First-principles data

C6H4N2Se (P21/c) (at 1.5 GPa) was studied in GW (G₀W₀@r2SCAN), where its theoretical E_g^dir equals 5.360 eV.

Mg2CuScS4 (No. 38) was studied in hybrid DFT (HSE06), where its theoretical E_g equals 1.58 eV.

Sr3PbCu2O6 (No. 1) (ordered C2 structure) was studied in SCAN+rVV10 (remark: doubtful), where its magnetization M equals 0.00 μB per atom.

Within DFT (r2SCAN), beta-Li3N (P63/mmc) (+3% shear strain between [11-20] and [1-100]) is found to have a harmonic average of the effective mass of holes over crystal directions of 1.161 m_0, an E_strained − E_unstrained of 0.704 meV atom⁻¹ and a shear stress σ_s of 1.201 GPa.

Cr3Ir (No. 221) was studied in BEEF-vdW, where its C44 equals 148.9 GPa, its ν (Hill average) equals 0.325, its longitudinal acoustic velocity (polycrystalline average) equals 5.988 km/s, its polycrystalline transverse sound velocity equals 3.050 km/s and its elastic Debye temperature θ_D equals 437.8 K. When Cr3Ir (A15, Pm-3n) is measured, the Debye temperature is 449 K.

Mn4N (Pm-3m) (+3% biaxial strain in the (110) plane) was studied in DFT (r2SCAN) (remark: doubtful), where its cell volume per atom equals 13.2 Å^3/atom. Measurements on unstrained Mn4N (Pm-3m) find a volume of 11.57 Å³/atom (diffraction).

Within DFT (r2SCAN), Pt2NiCo3 (No. 12) is found to have a cell volume per atom of 12.5 Å^3/atom.

Ir2Ni12CuAg (No. 65) was studied in DFT (r2SCAN), where its density of electronic states g(E) within roughly 0.4 eV on either side of the Fermi level equals 1.084 states/eV per atom, its degree of spin polarisation around E_F equals -61.10 % and its maximum spin magnetic moment on a single atom equals 0.783 Bohr magnetons.

MoNi3Ge2Si2 (No. 38) was studied in rMS-RPBEl (remark: doubtful: it includes the strain energy of another functional's geometry), where its formation energy equals -0.20 eV/atom.

AgInTe2 (No. 115) was studied in hybrid DFT (HSE06) (remark: doubtful: it includes the strain energy of another functional's geometry), where its E − E(I-42d ordering) equals 10.30 meV atom⁻¹.

C14H12O8S4 (No. 2) (uniaxially strained by +3.6% along [100]) was studied in rVV10 (remark: doubtful: the cell isn't fully relaxed), where its theoretical E_g^dir equals 0.794 eV.

Within r2SCAN+rVV10, TaTiNbW4Cr (Cm) is found to have a cell volume per atom of 15.7 Å^3/atom.

Mg2NiCd (No. 225) was studied in DFT (r2SCAN), where its mass density equals 5.391 g/cc, its average distance from each atom to its closest neighbor equals 2.801 Å, its length of lattice vector a equals 6.469 Å and its mean Cd-site bond distance (CN = 8) equals 2.801 Å.

Within DFT (LDA), Si2H2Cl4 (No. 14) (external pressure of 4 GPa) is found to have a cell volume per atom of 17.0 Å^3/atom.

Within BEEF-vdW, IrCo4Ni2 (No. 160) is found to have a density of electronic states g(E) within roughly 0.2 eV on either side of the Fermi level of 1.158 states/eV per atom, a degree of spin polarisation around E_F of -47.26 % and a maximum spin magnetic moment on a single atom of 1.702 Bohr magnetons.

Within DFT (r2SCAN), half-Heusler TbPtBi is found to have a cell volume per atom of 25.3 Å^3/atom.

Within DFT (r2SCAN), Yb4SiSe3 (Pmmm) is found to have a mass density of 8.034 g/cc and an average distance from each atom to its closest neighbor of 2.895 Å.

CrGaB2O6 (No. 148) (+2.25% uniaxial deformation along [0001], cell otherwise fixed) was studied in PET-OMat-S (machine-learned potential), where its E_strained − E_unstrained equals 3.167 meV atom⁻¹ and its uniaxial stress (tension positive) equals 4.875 GPa.

Within WC, MnWO4 (No. 13) is found to have a harmonic average of the effective mass of holes over crystal directions of 0.882 m_0 and a maximum spin magnetic moment on a single atom of 4.378 Bohr magnetons. In the lab, MnWO4 (P2/c) shows an ordered moment of 4.6 μB (for Mn, at a low temperature, by neutron powder diffraction, on a polycrystal).

MnAu2Sn (No. 225) was studied in DFT (PBEsol), where its lowest q = 0 optical phonon frequency ν_opt (minus sign if imaginary) equals 79.87 cm^-1.

Ga4NP2As (Cm) (+3% uniaxial strain along [001]) was studied in hybrid DFT (HSE06), where its theoretical E_g equals 0.23 eV.

Within BLYP, A15 V3Au (uniaxially strained by -2% along [110]) is found to have a density of electronic states g(E) within roughly 0.2 eV on either side of the Fermi level of 1.758 states/eV per atom.

SiO2 (No. 5) was studied in DFT (LDA), where its theoretical E_g equals 5.54 eV. Experimentally, SiO2 (quartz, P3121) has a band gap of 9.0 eV (approximate).

Within MS2, LuRuZn4 (F-43m) (remark: doubtful: the average over energy may be far from the value at the Fermi level itself, and can even change the other way) is found to have a density of electronic states g(E) within roughly 0.2 eV on either side of the Fermi level of 0.526 states/eV per atom.